First-principles data

Within PBEsol, CoGeNa2O4 (Pmn21, No. 31) ((100) in-plane biaxial strain of +2%) is found to have a lattice constant a of 6.287 Å, a lattice constant b of 6.334 Å, a lattice constant c of 5.461 Å, a density of 3.689 g/cm³, a mean distance to the nearest neighbour of 1.923 Å and a shortest distance from Ge to its first shell of neighbours of 1.770 Å. Within PBEsol, Sr2HfTiO6 (Pmm2) (+1.5% uniaxial strain along [100]) is found to have a lattice constant a of 4.071 Å, a lattice constant b of 7.908 Å, a lattice constant c of 4.043 Å, a density of 6.348 g/cm³, a mean distance to the nearest neighbour of 2.092 Å and a shortest distance from Ti to its first shell of neighbours of 1.836 Å. Ag5CuSn2 (Pmm2, No. 25) ((010) in-plane biaxial strain of -3%) was studied in PBE, where its lattice constant a equals 4.672 Å, its lattice constant b equals 6.230 Å, its lattice constant c equals 5.058 Å, its density equals 9.477 g/cm³, its mean distance to the nearest neighbour equals 2.892 Å and its shortest distance from Cu to its first shell of neighbours equals 2.855 Å. Within LDA, AsCoMn (P4/nmm, No. 129) is found to have a lattice constant a of 3.516 Å, a lattice constant c of 5.845 Å, a density of 8.679 g/cm³ and a mean distance to the nearest neighbour of 2.323 Å. Within PBEsol, Ba2CoSi2O7 (P-421m) is found to have a lattice constant a of 8.204 Å, a lattice constant c of 5.408 Å, a density of 4.578 g/cm³, a mean distance to the nearest neighbour of 1.832 Å, a shortest distance from Si to its first shell of neighbours of 1.613 Å and a longest distance from Si to its first shell of neighbours of 1.679 Å. Experiment gives Ba2CoSi2O7 (P-421m) a = 8.171, c = 5.337 Å (293 K, diffraction). PbGeCl4 (R-3m) was studied in PBE, where its lattice constant a equals 4.871 Å, its lattice constant c equals 23.41 Å, its density equals 4.366 g/cm³ and its mean distance to the nearest neighbour equals 2.886 Å. GaInN8Y6 (C2/m, No. 12) (uniaxially strained by -0.8% along [010]) was studied in LDA, where its lattice constant a equals 21.54 Å, its lattice constant b equals 3.345 Å, its lattice constant c equals 5.854 Å, its density equals 6.564 g/cm³, its mean distance to the nearest neighbour equals 2.332 Å and its shortest distance from In to its first shell of neighbours equals 2.316 Å. CrB (Cmcm) (+0.8% biaxial strain in the (001) plane) was studied in PBEsol, where its lattice constant a equals 2.916 Å, its lattice constant b equals 7.836 Å, its lattice constant c equals 2.881 Å, its density equals 6.338 g/cm³, its mean distance to the nearest neighbour equals 1.955 Å and its shortest distance from Cr to its first shell of neighbours equals 2.143 Å. When CrB (Cmcm) is measured, a = 2.972, b = 7.865, c = 2.93 Å (powder, X-ray diffraction, on the paper's own axes). When unstrained CrB (orthorhombic, Cmcm) is measured, the density is 6.17 g/cm³. Within rev-vdW-DF2, Al3B5N8 (C2) (-1.5% biaxial strain in the (100) plane) is found to have a lattice constant a of 11.33 Å, a lattice constant b of 4.592 Å, a lattice constant c of 5.391 Å, a density of 2.965 g/cm³, a mean distance to the nearest neighbour of 1.525 Å and a shortest distance from B to its first shell of neighbours of 1.440 Å. Within PBE, BPd5 (I4/mmm, No. 139) is found to have a lattice constant a of 3.113 Å, a lattice constant c of 17.69 Å, a density of 10.52 g/cm³, a mean distance to the nearest neighbour of 2.266 Å, a shortest distance from B to its first shell of neighbours of 1.976 Å and a longest distance from B to its first shell of neighbours of 2.201 Å. Au2K3O2Rb3 (P-4m2, No. 115) (uniaxially strained by +2.4% along [110]) was studied in PBE, where its lattice constant a equals 5.521 Å, its lattice constant c equals 10.90 Å, its density equals 3.999 g/cm³, its mean distance to the nearest neighbour equals 2.943 Å, its shortest distance from K to its first shell of neighbours equals 2.640 Å and its longest distance from K to its first shell of neighbours equals 2.760 Å. Within PBEsol, Pb2Pd2Yb (I4/mmm, No. 139) is found to have a lattice constant a of 4.919 Å, a lattice constant c of 10.01 Å, a density of 10.97 g/cm³, a mean distance to the nearest neighbour of 2.842 Å, a shortest distance from Pb to its first shell of neighbours of 2.675 Å and a longest distance from Pb to its first shell of neighbours of 2.900 Å. rhodium(III) sulfide (R-3c, No. 167) (under an applied pressure of 3 GPa) was studied in PBE, where its lattice constant a equals 5.970 Å, its lattice constant c equals 15.72 Å, its density equals 6.201 g/cm³, its mean distance to the nearest neighbour equals 2.341 Å, its shortest distance from S to its first shell of neighbours equals 2.341 Å and its longest distance from S to its first shell of neighbours equals 2.387 Å. Measurements on Rh2S3 (orthorhombic, Pbcn) at ambient pressure find a density of 6.4 g/cm³. Within PBEsol, Ca2O6PtTi (C2/m, No. 12) ((010) in-plane biaxial strain of -1%) is found to have a lattice constant a of 9.787 Å, a lattice constant b of 3.068 Å, a lattice constant c of 7.275 Å, a density of 6.372 g/cm³, a mean distance to the nearest neighbour of 2.038 Å and a shortest distance from Ti to its first shell of neighbours of 1.908 Å. Within PBEsol, beta-silicon nitride (P63/m, No. 176) (under an applied pressure of 10 GPa) is found to have a lattice constant a of 7.526 Å, a lattice constant c of 2.877 Å, a density of 3.301 g/cm³, a mean distance to the nearest neighbour of 1.715 Å, a shortest distance from N to its first shell of neighbours of 1.713 Å and a longest distance from N to its first shell of neighbours of 1.721 Å. Experimentally, Si3N4 (hexagonal, P63/m) at ambient pressure has a = 7.608, c = 2.911 Å (298 K, hexagonal form with the shorter c axis). Experimentally, Si3N4 (β, P63/m) at ambient pressure has a density of 3200 kg/m³. Within PBE+U, Cs3RbV2F12 (P-4m2) is found to have a lattice constant a of 6.390 Å and a lattice constant c of 9.253 Å.